Computed values

crystal & space group & functional & V/N [Å3/atom] & experimental value \\
\hline
AlGa3P3As & Amm2 & PET-OMat-S (machine-learned potential) & 22 & - \\
CuInO2 (copper indium oxide) & R3m & vdW-DF-cx & 14 & CuInO2 (R-3m): volume = 13.60 Å³/atom (diffraction) \\